trigonal C1 N1 V1 Zr1 (P3m1) by SevenNet-0 (machine-learned potential) => elastic stiffness coefficient c$_{11}$ 396.9 GPa, elastic stiffness coefficient c$_{12}$ 188.0 GPa, elastic stiffness coefficient c$_{13}$ 173.8 GPa, elastic stiffness coefficient c$_{33}$ 599.3 GPa, elastic stiffness coefficient c$_{44}$ -5.99 GPa
orthorhombic Al1 As1 Ga1 N1 (Pmm2), -3% uniaxial strain along [001] by PBE+D3(BJ) => D(E) averaged from about 0.2 eV below to about 0.2 eV above E$_F$ 0.119 states/eV per atom, E(ε) − E(0) 2.672 meV atom⁻¹, uniaxial normal stress (compression negative) -2.066 GPa
Bi2Sb2SeS3Te2, sheet by TPSS (remark: doubtful) => CBM depth below vacuum 4.8 eV
Ga2Al2AsP3 (Fmm2) by HSE06@PBE => calculated smallest direct gap 2.247 eV
tetragonal Hf1 O6 Sr2 Ta1 (I4/m) by r2SCAN+rVV10 (remark: doubtful: it includes the strain energy of another functional's geometry) => E$_f$ -3.5 eV/atom
hexagonal N1 Nb1 (P6$_3$mc) by PET-OMAD-S (machine-learned potential) => cell volume per atom 13 A^3/atom; vs lab value: N1 Nb1 (Fm-3m): volume = 10.57 Å³/atom (diffraction)
CaY2CrO6 (R-3), at 4 GPa by LDA => net spin moment 0.2 Bohr magnetons per atom
Ni by r2SCAN => net spin moment 0.7 Bohr magnetons per atom; vs lab value: saturation moment per atom = 0.62 μB (ground state)
monoclinic Cr1 Mn2 S3 (C2/m) by PBEsol => net spin moment 0.1 Bohr magnetons per atom
B2 MgAg, at 16 GPa by SCAN => calculated band-gap energy 0.0 eV; vs lab value: MgAg (Pm-3m) at ambient pressure: band gap = 0 eV (metallic, no gap)
NiAs-type PtBi by r2SCAN (remark: without LO-TO splitting) => highest optical phonon frequency at Γ 166 cm^-1
HoRu2Ge2 (I4/mmm) by PBEsol+U => net spin moment 0.8 Bohr magnetons per atom
rhombohedral Mn1 O3 Si1 (R$\bar{3}$) by rigid-ion Morse (force field) => K$_0$ 163 GPa; vs lab value: Mn1 O3 Si1 (clinopyroxene P21/c): bulk modulus = 102 GPa
monoclinic ordered In$_{0.25}$Ga$_{0.25}$Al$_{0.5}$Sb (Pm) by PBEsol => minimum first-shell distance around Al 2.656 angstrom, longest Al bond length in the first coordination shell 2.703 angstrom
rhombohedral O4 Ta1 Ti1 (R$\bar{3}$m) by CHGNet 0.3.0 (machine-learned potential) => cell volume per atom 10 A^3/atom
epsilon-FeSi, +0.8% biaxial strain in the (001) plane by SevenNet-l3i5 (machine-learned potential) (remark: without LO-TO splitting) => highest optical phonon frequency at Γ 384 cm^-1; vs lab value: unstrained FeSi (cubic B20, P213): highest zone-centre phonon = 454 cm⁻¹ (single crystal, 4 K, far-infrared reflectivity)
Fe2Co3Ni3 (P-4m2) by LAK => D(E) averaged from about 0.2 eV below to about 0.2 eV above E$_F$ 0.582 states/eV per atom, spin polarization P close to the Fermi level -56.42 %, maximum spin magnetic moment on a single atom 3.046 Bohr magnetons
hexagonal Ag1 Cu1 Li2 S2 (P$\bar{6}$m2) by SevenNet-0 (machine-learned potential) => elastic stiffness coefficient c$_{11}$ 36.23 GPa, elastic stiffness coefficient c$_{12}$ 173.9 GPa, elastic stiffness coefficient c$_{13}$ 24.16 GPa, elastic stiffness coefficient c$_{33}$ 42.72 GPa, elastic stiffness coefficient c$_{44}$ 3.91 GPa
orthorhombic MgSiN$_2$ by SevenNet-l3i5 (machine-learned potential) => cell volume per atom 11 A^3/atom
trigonal ordered Hf$_{1.5}$Zr$_{1.5}$Al$_3$C$_5$ (P$\bar{3}$m1), -1% uniaxial strain along [0001] by PBEsol => D(E) averaged from about 0.4 eV below to about 0.4 eV above E$_F$ 0.091 states/eV per atom, E(ε) − E(0) 1.369 meV atom⁻¹, uniaxial normal stress (compression negative) -3.482 GPa
Heusler Ni$_2$MnSn by revPBE => calculated band-gap energy 0.0 eV
orthorhombic ordered W$_{0.25}$Mo$_{0.75}$Te$_2$ (Pmm2), +1% uniaxial strain along [001] by HSE06@PBE => calculated band-gap energy 1.1 eV
rhombohedral Fe1 Pt1 (R$\bar{3}$m) by PBEsol => theoretical density 15.44 g/cm³, avg. NN distance r$_{NN}$ 2.659 angstrom, a-axis length 2.686 angstrom, unit-cell edge length c 12.96 angstrom, mean Fe-site bond distance (CN = 12) 2.673 angstrom; vs lab value: Fe1 Pt1 (P4/mmm): density = 15.5 g/cm³ (equiatomic permanent-magnet alloy)
rhombohedral C4 Hf3 P1 Y2 (R3m) by PBEsol => theoretical density 9.075 g/cm³, avg. NN distance r$_{NN}$ 2.365 angstrom, a-axis length 3.386 angstrom, unit-cell edge length c 43.80 angstrom, mean first-shell distance at the Y site 2.474 angstrom